Calculated properties

Measurements on ZnS (F-43m) find a shear modulus of 33 GPa (cubic, 293 K, polycrystal average from single-crystal data), a Young's modulus of 73.8 GPa (multispectral grade, hot isostatically pressed), a C11 of 107.9 GPa (cubic, single crystal, 298 K), a C12 of 62.7 GPa (zinc blende), a C44 of 46.13 GPa (sphalerite, 298 K) and a Poisson's ratio of 0.31 (cubic, polycrystal, 293 K). zinc-blende ZnS was studied in Stillinger-Weber (force field), where its VRH shear modulus G equals 21.84 GPa, its Young's modulus (Voigt–Reuss–Hill average) equals 60.00 GPa, its elastic stiffness coefficient c11 equals 104.6 GPa, its elastic stiffness coefficient c12 equals 66.19 GPa, its elastic stiffness coefficient c44 equals 23.82 GPa and its isotropic Poisson ratio (VRH) equals 0.373.

Within DFT-PBEsol, cubic Ca2 Hf1 O6 Zr1 (space group No. 225) (at the lattice parameters of Sr₂HfZrO₆) is found to have a theoretical VBM–CBM gap of 3.40 eV.

anosovite-type tantalum(V) nitride ((001)-plane biaxial strain: -1%) was studied in HSE06@PBE, where its theoretical VBM–CBM gap equals 2.34 eV.

cubic ordered Cd₀.₂₅Hg₀.₇₅Se (space group No. 215) ((001)-plane biaxial strain: -1%) was studied in Stillinger-Weber (force field), where its lowest optical-branch frequency at the BZ center (negative for an imaginary mode) equals 66.02 1/cm.

Within AM05, orthorhombic ordered Ge₀.₄Sn₀.₆O₂ (space group No. 65) is found to have a harmonic average of the effective mass of holes over crystal directions of 1.474 m_0.

H₄NF phase I ((0001)-plane biaxial strain: +1%) was studied in HSE06@PBE, where its theoretical minimum vertical band gap equals 8.480 eV.

Within DFT (LDA), hexagonal Ni2 Sn1 (space group No. 194) is found to have a bulk modulus of 188 GPa.

InGaNSb (space group Pmc21) (+2% uniaxial strain along [001], other dimensions held) was studied in DFT (LDA), where its DOS within ~0.2 eV of EF equals 0.131 states/eV per atom, its strain energy Es equals 4.078 meV atom⁻¹ and its σ (uniaxial, tension positive) equals 3.092 GPa.

Within DFT-PBE, orthorhombic As4 Ga1 In7 P4 (space group No. 25) is found to have a ΔHf of -0.24 eV per atom.

Within DFT-PBEsol, monoclinic B4 Fe1 Ni3 (space group No. 6) (+1.8% [010]/[001] shear strain) is found to have an average distance from each atom to its closest neighbor of 1.933 angstrom, a min. B–1NN distance of 1.777 angstrom and a longest B bond length in the first coordination shell of 1.816 angstrom.

orthorhombic Ba1 Co1 K1 O3 (space group No. 64) was studied in PBE+U, where its a equals 5.814 angstrom, its lattice constant b equals 11.69 angstrom and its length of lattice vector c equals 12.65 angstrom.

trigonal C2 Hf2 N1 Nb1 (space group No. 156) was studied in DFT (r2SCAN), where its volume per atom equals 11.9 Å³/atom.

Within PW91, rhombohedral ordered Mg₀.₆₂₅Zn₀.₃₇₅O (space group No. 160) is found to have a ΔHf of -2.38 eV per atom.

Within DFT-PBE, tetragonal Ag2 Ba1 Se2 (space group No. 139) ((001)-plane biaxial strain: -1%) is found to have a strain energy Es of 1.472 meV atom⁻¹ and a mean biaxial stress (tension positive) of -0.836 GPa.

When unstrained TiZn2 (P63/mmc) is measured, the volume is 15.19 Å³/atom (diffraction). Within BLYP, C14 TiZn2 (space group P63/mmc) (+3% biaxial strain in the (0001) plane) is found to have a volume per atom of 15.9 Å³/atom.

Experimentally, SiO2 (P3121) has a volume of 12.55 Å³/atom (diffraction). SiO2 (space group P3121) was studied in DFT (LDA), where its volume per atom equals 12.3 Å³/atom.

rhombohedral Ba1 O6 Sc2 Sn1 (space group No. 155) was studied in DFT (r2SCAN), where its ΔHf equals -2.90 eV per atom.

tetragonal Pb1 Si1 (space group No. 119) was studied in DFT-PBEsol (remark: doubtful: it includes the strain energy of another functional's geometry), where its ΔHf equals 0.51 eV per atom.

NaCrS2 (space group C2/m) was studied in DFT (r2SCAN), where its electron effective mass m* equals 0.69 m_0.

Within DFT-PBEsol, collapsed tetragonal Ca122 ((110)-plane biaxial strain: -1.6%) is found to have an out-of-plane strain normal to (110) of 0.881 %.

orthorhombic ordered Nb₁.₅Ta₁.₅Al (space group No. 25) was studied in DFT (r2SCAN), where its volume per atom equals 17.4 Å³/atom.

Within DFT (r2SCAN), monoclinic Ge2 Hf1 O8 Zr1 (space group No. 3) ((100)-plane biaxial strain: -0.5%) is found to have a volume per atom of 12.1 Å³/atom.

tetragonal Fe1 Mn6 Ni7 (space group No. 123) was studied in MEAM (force field), where its lowest optical-branch frequency at the BZ center (negative for an imaginary mode) equals 56.46 1/cm.

Within DFT (LDA), rhombohedral Fe1 Mg1 O2 (space group No. 166) (+2% uniaxial deformation along [11̄00]) is found to have a DOS within ~0.2 eV of EF of 0.450 states/eV per atom, an avg. Fermi velocity vF of 1.919 10⁵ m/s, a spin polarization P close to the Fermi level of -100 % and a maximum atom-resolved spin moment of 3.650 Bohr magnetons.

Within DFT-PBE, YNiGa4 (space group Cmcm) is found to have a ΔHf of -0.54 eV per atom.

Within AM05, orthorhombic O9 Sr3 Ti1 Zr2 (space group No. 65) (+1.5% [010]/[100] shear strain) is found to have a harmonic average of the effective mass of holes over crystal directions of 1.361 m_0.

As measured, CaTiO3 (perovskite) has a band gap of 3.5 eV (approximate value). cubic calcium titanium oxide (space group No. 221) was studied in hybrid DFT (HSE06), where its theoretical VBM–CBM gap equals 3.27 eV.

Hf2ZrS6 (space group P-3m1) was studied in DFT-PBE, where its volume per atom equals 20.2 Å³/atom.

Within SevenNet-0 (machine-learned potential), hexagonal Ga1 La2 O6 Sc1 (space group No. 187) is found to have a VRH shear modulus G of 46.91 GPa, a Young's modulus (Voigt–Reuss–Hill average) of 126.7 GPa, an elastic stiffness coefficient c11 of 183.9 GPa, an elastic stiffness coefficient c12 of 120.5 GPa, an elastic stiffness coefficient c13 of 116.3 GPa and an elastic stiffness coefficient c33 of 197.8 GPa.

Cd3SSe2 (space group R3) (+1% biaxial strain in the (0001) plane) was studied in DFT (r2SCAN), where its a equals 7.491 angstrom, its length of lattice vector c equals 20.75 angstrom, its ρ equals 5.208 g/cm³, its average distance from each atom to its closest neighbor equals 2.602 angstrom, its min. Se–1NN distance equals 2.648 angstrom and its longest Se bond length in the first coordination shell equals 2.682 angstrom.

A sheet of CoBrCl (+1.5% biaxial strain in its plane) was studied in PW91, where its maximum atom-resolved spin moment equals 2.478 Bohr magnetons, its strain energy Es equals 2.028 meV atom⁻¹ and its mean in-plane stress (σxx + σyy)/2 (negative in compression) equals 0.688 N/m.

hexagonal Cr1 Nb1 S4 (space group No. 187) was studied in MS2 (remark: doubtful), where its theoretical VBM–CBM gap equals 0.00 eV.